{"formula": "Al4Pt", "sg": "R-3m", "xc": "hybrid DFT (HSE06)", "incompressibility [GPa]": 107}
{"formula": "InZnCsBr6", "sg": "P312", "xc": "hybrid DFT (HSE06)", "E_f [eV per atom]": -1.3}
{"formula": "GaHfSe", "sg": "P4/nmm", "xc": "SCAN", "volume per atom [Å³ per atom]": 18}
{"formula": "D022 InPd3", "case": "external pressure of 5 GPa", "xc": "DFT (r2SCAN)", "density of states within about 0.2 eV of the Fermi energy [states/eV per atom]": 0.358, "mean carrier speed at the Fermi energy [10⁵ m/s]": 7.322}
{"formula": "Rh2LaB2P", "sg": "I4/mmm", "xc": "MACE-MPA-0 (machine-learned potential)", "lowest zone-centre optic mode frequency (negative when imaginary) [cm⁻¹]": -46.30}
{"formula": "KYSe2", "sg": "R3m", "xc": "SG4", "E_f [eV per atom]": -1.7}
{"formula": "NbSiAs", "sg": "P4/nmm", "xc": "hybrid DFT (HSE06)", "computed bandgap [eV]": 0.0, "expt.": "band gap 0 eV (a metal, no gap)"}
{"formula": "MgSc2Se4", "sg": "R3m", "xc": "DFT-PBEsol", "electron effective mass [m0]": 1.15}
{"formula": "SnZr2HfO8", "sg": "P-42m", "xc": "RS-DDH", "computed minimum direct band gap [eV]": 5.977}
{"formula": "VFeAg2S4", "sg": "Amm2", "xc": "rev-vdW-DF2", "remark": "not the ground state", "computed bandgap [eV]": 0.0}
{"formula": "GaZnRu4Sc2", "sg": "P4/mmm", "xc": "WC", "density of states within about 0.2 eV of the Fermi energy [states/eV per atom]": 1.123}
{"formula": "Ag2ZnTiS2Te2", "sg": "Fmm2", "xc": "PET-OMAD-S (machine-learned potential)", "E_f [eV per atom]": -0.4}